Simulation summary

With BEEF-vdW, we obtain for monoclinic Cl2Cs2F4Ti in No. 12 (at 3 GPa) a theoretical direct gap E_g,dir of 3.068 eV.
With vdW-DF3-opt1, we obtain for CsHF in C2/m (+1.5% uniaxial strain along [100], other dimensions held) a theoretical direct gap E_g,dir of 5.534 eV.
Calculations on cubic GaIn3Sb4 in No. 215 with DFT-HSE06 yield a theoretical direct gap E_g,dir of 0.281 eV.
Calculations on monoclinic Cd2MgSSeTe in No. 8 (+3% biaxial strain in the (001) plane) with DFT (LDA) yield a theoretical direct gap E_g,dir of 0.830 eV.
In the lab, unstrained BeO (P63mc) shows a band gap of 10.6 eV. Calculations on BeO in I4/m (+3% biaxial strain in the (001) plane) with DFT-PBEsol yield a theoretical direct gap E_g,dir of 5.985 eV.
Calculations on rhombohedral Ca2FN in No. 166 with MVS yield a theoretical direct gap E_g,dir of 2.833 eV.
With DFT-HSE06, we obtain for tetragonal AuLa2LiO2Te2 in No. 115 (+1.5% biaxial strain in the (001) plane) a theoretical direct gap E_g,dir of 2.187 eV, a strain-induced change in total energy of 3.436 meV/atom and an average in-plane stress (σ_xx + σ_yy)/2 (tensile > 0) of 1.766 GPa.
Calculations on tetragonal KLi2S4Sb in No. 121 (+1.5% shear strain between [110] and [001]) with DFT-HSE06 yield a theoretical direct gap E_g,dir of 3.297 eV.
With TASK, we obtain for tetragonal C4Si3Zr in No. 115 (on the lattice of TiSi3C4) a theoretical direct gap E_g,dir of 1.314 eV.
With DFT-HSE06, we obtain for RbLiSnCl6 in P312 (at 2 GPa) a theoretical direct gap E_g,dir of 4.508 eV.
Calculations on tetragonal Ga2GeMgN4 in No. 82 with r2SCAN+rVV10 yield a theoretical direct gap E_g,dir of 2.417 eV.
Calculations on Zr3S2Se4 in R3 (+2% uniaxial strain along [0001], other dimensions held) with DD-RSH-CAM yield a theoretical direct gap E_g,dir of 1.933 eV.
With DFT-HSE06, we obtain for trigonal MgS2Se2Zn3 in No. 156 a theoretical direct gap E_g,dir of 2.766 eV.
Calculations on layered hexagonal MgMoN2 (+0.8% uniaxial strain along [11-20]) with DFT-HSE06 yield a theoretical direct gap E_g,dir of 2.320 eV.
Calculations on SiGe in I212121 with DFT (LDA) yield a theoretical direct gap E_g,dir of 0.650 eV.
Measurements on N2 (Pa-3) find an optical gap of 8.5 eV (film, 6 K, VUV absorption). Calculations on alpha-nitrogen (N) (at 1.5 GPa) with HSE06+D3 yield a theoretical direct gap E_g,dir of 9.272 eV.
Calculations on rhombohedral PbS2Te2Zn3 in No. 160 (on the lattice of CdZn3S2Te2) with vdW-DF-cx yield a theoretical direct gap E_g,dir of 0.801 eV.
With LDA (VWN), we obtain for trigonal Ca2F6Sr in No. 162 (-0.8% biaxial strain in the (0001) plane) a theoretical direct gap E_g,dir of 6.474 eV.
With DFT-HSE06, we obtain for AgCd2InS4 in I-42m (at 6 GPa) a theoretical direct gap E_g,dir of 1.893 eV.
Calculations on trigonal MgS3Zn2 in No. 156 (on the lattice of MgCd2S3) with CAM-B3LYP yield a theoretical direct gap E_g,dir of 5.353 eV.
Calculations on rhombohedral S6Se2Sn3Ti in No. 166 with evGW0@r2SCAN yield a theoretical direct gap E_g,dir of 1.400 eV.
With evGW0@r2SCAN, we obtain for cubic AsRuTa in No. 216 (+3% biaxial strain in the (111) plane) a theoretical direct gap E_g,dir of 0.996 eV.
With DFT-HSE06, we obtain for triclinic Lu3S8Y in No. 1 (on the lattice of YSc3S8) a theoretical direct gap E_g,dir of 2.919 eV.
Calculations on SnHg3ZnTe5 in R3m with DFT-HSE06 yield a theoretical direct gap E_g,dir of 0.733 eV and a hole effective mass (harmonic mean over directions) of 0.422 mₑ.
Calculations on tetragonal GeTe4Zn2 in No. 121 (+1.5% uniaxial strain along [100]) with mTASK yield a theoretical direct gap E_g,dir of 1.967 eV.
With TASK, we obtain for triclinic Br2Cl4PdSe2 in No. 2 a theoretical direct gap E_g,dir of 2.074 eV.
Calculations on tetragonal BiCuO4 in No. 82 with r2SCANh yield a theoretical direct gap E_g,dir of 1.653 eV.
Calculations on rhombohedral BiInO6SbSc in No. 146 (at 2 GPa) with DD-r2SCANH yield a theoretical direct gap E_g,dir of 4.940 eV.
With DD-r2SCANH, we obtain for Rb2Te in P4/nmm a theoretical direct gap E_g,dir of 3.289 eV.
In experiments on unstrained ZnSnAs2 (chalcopyrite, I-42d), the band gap is 0.73 eV (at Γ). With evGW@r2SCAN, we obtain for chalcopyrite ZnSnAs2 in I-42d (-1% biaxial strain in the (001) plane) a theoretical direct gap E_g,dir of 0.686 eV.
With DFT-HSE06, we obtain for orthorhombic Ge2HfO8Sn in No. 35 a theoretical direct gap E_g,dir of 3.744 eV.
Calculations on rhombohedral Bi2Se6Sr3 in No. 166 with HISS yield a theoretical direct gap E_g,dir of 1.457 eV.